HISS gives BeHg$_3$S$_4$ (#121) (biaxial ε$_∥$ = +1%, (001) plane) (remark: without LO-TO splitting) a top zone-centre optical mode of 492 cm⁻¹.
HSE06 gives ZnPd$_2$In (#225) (remark: without LO-TO splitting) a top zone-centre optical mode of 168 cm⁻¹.
PBEsol predicts that LuTaN$_2$O (#46) (remark: without LO-TO splitting) has a top zone-centre optical mode of 912 cm⁻¹.
HISS predicts that Ba$_2$Hg (#139) (remark: without LO-TO splitting) has a top zone-centre optical mode of 85 cm⁻¹.
PBEsol predicts that CuHf2As3 (P-4m2) (remark: without LO-TO splitting) has a top zone-centre optical mode of 223 cm⁻¹.
PBEsol gives LaAgCdSb$_2$ (#156) (under +3% shear between [11-20] and [1-100]) (remark: without LO-TO splitting) a top zone-centre optical mode of 149 cm⁻¹.
PBEsol gives VNi (P4/mmm) (remark: without LO-TO splitting) a top zone-centre optical mode of 286 cm⁻¹.
LDA gives CaWF$_6$ (#225) (remark: without LO-TO splitting) a top zone-centre optical mode of 705 cm⁻¹.
LDA predicts that MgPdCuGe (#216) (remark: without LO-TO splitting) has a top zone-centre optical mode of 286 cm⁻¹.
PBEsol gives CuAgIn$_4$ (#123) (in the AuAgIn$_4$ lattice) (remark: without LO-TO splitting) a top zone-centre optical mode of 142 cm⁻¹.
r²SCAN predicts that MgMnPt$_4$Au$_2$N$_2$ (#139) (remark: not the ground state; without LO-TO splitting) has a top zone-centre optical mode of 610 cm⁻¹.
r²SCAN predicts that wurtzite indium phosphide (under +4.5% shear between [11-20] and [0001]) (remark: without LO-TO splitting) has a top zone-centre optical mode of 331 cm⁻¹. In the lab, unstrained InP (zinc blende, F-43m) shows a highest zone-centre phonon of 305 cm⁻¹ (single crystal, 300 K, Raman scattering).
r²SCAN predicts that Ba$_4$PoTe$_3$ (#221) (remark: without LO-TO splitting) has a top zone-centre optical mode of 97 cm⁻¹.
PBEsol predicts that MoNiRu (#187) (remark: without LO-TO splitting) has a top zone-centre optical mode of 277 cm⁻¹.
PBEsol predicts that RbKAu$_2$Se$_2$ (#164) (remark: without LO-TO splitting) has a top zone-centre optical mode of 129 cm⁻¹.
r²SCAN predicts that MgZn$_4$S$_4$Se (#160) (biaxial ε$_∥$ = +1%, (0001) plane) (remark: without LO-TO splitting) has a top zone-centre optical mode of 387 cm⁻¹.
r²SCAN predicts that CuAgCoBr4 (I-4) (+3% uniaxial strain along [110], other dimensions held) (remark: without LO-TO splitting) has a top zone-centre optical mode of 231 cm⁻¹.
PET-MAD-S 1.6 (machine-learned potential) predicts that Hg2SnSiAs4 (I-4) (+2% biaxial strain in the (001) plane) (remark: without LO-TO splitting) has a top zone-centre optical mode of 353 cm⁻¹.
r²SCAN gives Ca$_3$Al$_2$Te$_6$ (#146) (remark: without LO-TO splitting) a top zone-centre optical mode of 332 cm⁻¹.
rVV10 gives TiMoS$_2$Te$_2$ (#187) (remark: without LO-TO splitting) a top zone-centre optical mode of 344 cm⁻¹.
PBEsol gives chalcopyrite magnesium germanium arsenide (remark: without LO-TO splitting) a top zone-centre optical mode of 288 cm⁻¹.
r²SCAN predicts that Ni$_6$FeSb (#65) (remark: without LO-TO splitting) has a top zone-centre optical mode of 286 cm⁻¹.
SevenNet-l3i5 (machine-learned potential) gives Ta$_3$W$_2$Cu (#123) (remark: without LO-TO splitting) a top zone-centre optical mode of 169 cm⁻¹.
SevenNet-l3i5 (machine-learned potential) gives copper(I) phosphide (#221) (remark: without LO-TO splitting) a top zone-centre optical mode of 507 cm⁻¹.
PBEsol predicts that inverse spinel magnesium indium oxide (#74) (remark: without LO-TO splitting) has a top zone-centre optical mode of 642 cm⁻¹.
MACE-MPA-0 (machine-learned potential) gives Cd$_7$Se$_2$Te$_5$ (#12) (remark: without LO-TO splitting) a top zone-centre optical mode of 117 cm⁻¹.
PET-OMat-S (machine-learned potential) predicts that Au$_2$InPdSb$_2$ (#160) (remark: without LO-TO splitting) has a top zone-centre optical mode of 156 cm⁻¹.
LDA predicts that XeF2 (I4/mmm) (remark: without LO-TO splitting) has a top zone-centre optical mode of 495 cm⁻¹.
PBEsol gives YZnIn$_2$ (#123) (remark: without LO-TO splitting) a top zone-centre optical mode of 190 cm⁻¹.
HSE06 predicts that MgHfPtZn (F-43m) (at 5 GPa) (remark: without LO-TO splitting) has a top zone-centre optical mode of 285 cm⁻¹.
PET-OMat-S (machine-learned potential) gives Ni2CuIn3 (P-3m1) (remark: without LO-TO splitting) a top zone-centre optical mode of 172 cm⁻¹.
PBEsol gives In$_2$AlGaS$_4$ (#8) (biaxial ε$_∥$ = +0.5%, (010) plane) (remark: without LO-TO splitting) a top zone-centre optical mode of 461 cm⁻¹.